Simulation summary

| Crystal | Symmetry | Case | Theory | Remark | Result | experimental value |
|---|---|---|---|---|---|---|
| Au1 Cu2 S4 Sb1 | I-42m | +2% uniaxial strain along [001] | r2SCAN+SOC | - | density of states within about 0.2 eV of the Fermi level 0.106 states/eV per atom | - |
| O1 Zn1 | - | - | r²SCAN | - | lowest optical phonon at the zone centre (negative if imaginary) 92.10 cm⁻¹ | - |
| Pt1 Ru1 | P4/mmm | - | r2SCAN+SOC | - | density of states within about 0.2 eV of the Fermi level 1.348 states/eV per atom | - |
| Co1 In2 Ir3 Zr2 | C222 | +2% biaxial strain in the (010) plane | PBEsol | without LO-TO splitting | top optical phonon 241 cm-1 | - |
| Ba1 Cu1 In1 Sn1 | R3m | - | HSE06 | - | calculated band gap 0.0 eV | - |
| Ba1 Pt1 Si1 Sr1 | R3m | - | HSE06 | - | density of states within about 0.2 eV of the Fermi level 0.631 states/eV per atom; mean Fermi velocity 2.718 10⁵ m/s | - |
| Ca1 Mg1 O6 Sn2 | Imm2 | - | r2SCAN+D3(BJ) | without LO-TO splitting | top optical phonon 759 cm-1 | - |
| C40 CrSi2 | P6_222 | -1.2% uniaxial strain along [0001] | PBEsol | - | lowest optical phonon at the zone centre (negative if imaginary) 205.4 cm⁻¹; mean lattice thermal conductivity at 300 K 25.73 W/(m K); lattice thermal conductivity across the c axis at 300 K 21.97 W/(m K); lattice thermal conductivity along the c axis at 300 K 33.26 W/(m K); mean lattice thermal conductivity at 300 K with a single isotope of each element 27.17 W/(m K) | unstrained CrSi2 (P6222): thermal conductivity 6 W/(m K) (ceramic, 298 K, pressed and sintered), thermal conductivity 10.5 W/(m K) (single crystal, in the basal plane, 300 K, less the electrons' part), thermal conductivity 14.5 W/(m K) (single crystal, along c, 300 K, less the electrons' part) |
| Mg1 Se3 Te1 Zn3 | Cm | - | LAK | doubtful: it includes the strain energy of another functional's geometry | energy of mixing from Zn4Se3Te and Mg4Se3Te in the Cm structure 6.370 meV/atom | - |
| antiperovskite Y3SnC | - | - | optB88-vdW | - | density of states within about 0.4 eV of the Fermi level 0.423 states/eV per atom | - |
| Mn5Co | P-62m | - | MEAM (force field) | without LO-TO splitting | top optical phonon 240 cm-1 | - |
| hexagonal VB2 | - | - | PBEsol | - | energy of formation -0.8 eV/atom | formation enthalpy -203.7 kJ/mol (298 K, phase equilibria) |
| Mg2 Pb2 S5 Sn1 | R3m | +2.4% uniaxial strain along [0001], other dimensions held | MACE-MPA-0 (machine-learned potential) | - | lowest optical phonon at the zone centre (negative if imaginary) 26.91 cm⁻¹ | - |
| Mn1 Ni2 Pt1 | P4/mmm | - | HSE06 | - | net moment 1.6 μB/atom | - |
| Cr1 Ni8 Re1 | P4/m | - | PBEsol | - | density of states within about 0.2 eV of the Fermi level 1.040 states/eV per atom; shear modulus (Hill average) 121.8 GPa; Young's modulus (Hill average) 316.6 GPa; elastic constant C11 393.2 GPa; elastic constant C12 179.6 GPa; elastic constant C13 215.1 GPa | - |
| Al1 Ga1 S1 Se1 Te1 | P1 | - | AK13 | doubtful | mean electron mass 1.21 m_e | - |
| Cu1 Mo3 | P2/m | - | EAM (force field) | - | volume 15 Å³/atom | - |
| SrZnTeO5 | C2/c | - | r²SCAN | - | energy of formation -1.9 eV/atom | - |
| N4 V3 Zr1 | I4/mmm | - | PET-MAD-S 1.6 (machine-learned potential) | - | lowest optical phonon at the zone centre (negative if imaginary) -195.3 cm⁻¹ | - |
| CsK2I3 | P-3m1 | - | vdW-DF | - | mean electron mass 0.34 m_e | - |
| Ca3 Cu2 Fe1 O6 | C2/m | - | PBEsol+SOC | - | calculated band gap 0.0 eV | - |
| TiZrSeTe3 | P3m1 | on the lattice of TiMoSeTe3 | LDA | - | calculated band gap 0.0 eV | - |
| Mo1 Rh1 V6 | Cmmm | - | PBEsol | - | density of states within about 0.2 eV of the Fermi level 0.811 states/eV per atom; shear modulus (Hill average) 79.58 GPa; Young's modulus (Hill average) 213.8 GPa; Poisson's ratio (Hill average) 0.343; longitudinal speed of sound in a polycrystal 6.484 km/s; transverse speed of sound in a polycrystal 3.167 km/s | - |
| In2 S2 Se1 | Imm2 | - | r2SCAN+D3(BJ) | - | calculated band gap 0.6 eV | - |
| NaCl-type YAs | - | - | LDA | - | Poisson's ratio (Hill average) 0.229; longitudinal speed of sound in a polycrystal 5.312 km/s; transverse speed of sound in a polycrystal 3.148 km/s; elastic Debye temperature 364.0 K | - |
| B2 Ca1 Hf1 O6 | R-3c | - | PBEsol | without LO-TO splitting | top optical phonon 1238 cm-1 | - |
| Cu4 Ni2 Sb3 Sn3 | R32 | - | PBEsol | - | bulk modulus 105 GPa | - |
| Pb1 Te2 Zn1 | P-4m2 | on the lattice of HgZnTe2 | r²SCAN | - | lowest optical phonon at the zone centre (negative if imaginary) -50.36 cm⁻¹ | - |
| C2 Sc2 Ti1 | C2/c | - | optB86b-vdW | doubtful: it includes the strain energy of another functional's geometry | energy of formation -0.7 eV/atom | - |
| Fe1 Ga2 N3 Zr6 | C2/m | - | PBEsol | - | energy of formation -1.1 eV/atom | - |
| Co1 Nb2 Si2 | Immm | - | HSE06 | - | energy of formation -0.7 eV/atom | - |
| F6 Sn1 Zn1 | R-3 | -3% biaxial strain in the (0001) plane | PET-OMat-S (machine-learned potential) | - | volume 14 Å³/atom | unstrained F6 Sn1 Zn1 (R-3): volume 13.55 Å³/atom (diffraction) |